optB88-vdW run on Ca3Y (Cmmm), at 8 GPa finished: density of states within about 0.2 eV of the Fermi energy = 1.385 states/eV per atom, ⟨vF⟩ = 1.750 10⁵ m/s
M06-2X run on BaCdTiSe4 (P21/m), +2% biaxial strain in the (100) plane finished: theoretical minimum direct band gap = 5.001 eV
r2SCAN+rVV10 run on AsPd2 (No. 36) finished: theoretical energy band gap = 0.00 eV; vs expt.: AsPd2 (Fe2P type (C22), P-62m): band gap = 0 eV (a metal, no gap)
HSE06+D3(BJ) run on C11H15CuCl2N2O2 (No. 1) finished: theoretical energy band gap = 1.53 eV
DFT (LDA) run on Au3Cr (No. 221), biaxially strained by -2% in the (001) plane finished: net magnetic moment μ = 1.10 μB/atom
evGW@r2SCAN run on B3P2As (Pmm2), at 8 GPa finished: theoretical minimum direct band gap = 1.966 eV
DFT-PBEsol run on VPd3 (P63/mmc) finished: C44 = 51.46 GPa, Poisson's ratio νH in the Hill approximation = 0.341, longitudinal sound velocity vl (polycrystalline) = 5.385 km/s, aggregate shear-wave velocity VS = 2.644 km/s, Debye temperature derived from elastic moduli = 366.1 K; vs expt.: VPd3 (I4/mmm): longitudinal speed of sound = 5.137 km/s (polycrystal, ultrasonic), transverse speed of sound = 2.66 km/s (by ultrasonic measurement, on a polycrystal)
DFT-PBEsol run on MoRu4Al3 (Pmmm) (remark: doubtful: it relaxed to a cell whose proportions differ from the given one's by over 8%) finished: atomic volume = 13.5 A^3/atom